MoP (space group P63/mmc) | HSE06 | bulk modulus 246 GPa [experimental value: MoP (WC-type hexagonal, P-6m2): bulk modulus 213 GPa (powder, 300 K, high-pressure synchrotron XRD)]
orthorhombic AlAs3Ga2 (space group Cmc21, No. 36), Cmc21 ordering, 44% unlike pairs | GFN1-xTB (tight binding) | volume 23.2 Å³ per atom
tetragonal AgBiNa2S4 (space group P4/n, No. 85), P-4 ordering, 33% unlike pairs | PBE0 (remark: doubtful) | calculated band gap 0.97 eV
tetragonal In2La3N7Sc2 (space group I4/mmm, No. 139) | PET-OMat-S (machine-learned potential) | energy of formation -0.94 eV per atom
monoclinic In2O3 (space group C2/m, No. 12), at 10 gigapascals | PBEsol | volume 11.7 Å³ per atom [experimental value: In2O3 (R-3c) at ambient pressure: volume 12.61 Å³/atom (diffraction)]
tetragonal Al5CoRh4 (space group P4/mmm, No. 123) | SevenNet-0 (machine-learned potential) | volume 13.2 Å³ per atom
tetragonal NiTa7 (space group I4/mmm, No. 139), at 1.5 gigapascals | EAM (force field) | volume 17.0 Å³ per atom
cubic GaNiPdRh (space group F-43m, No. 216) | revTPSS | density of states within about 0.2 eV of the Fermi level 1.008 states/eV per atom | mean Fermi velocity 1.883 10⁵ m/s | spin polarisation near the Fermi level -74.06 % | largest spin moment on one atom 0.694 μB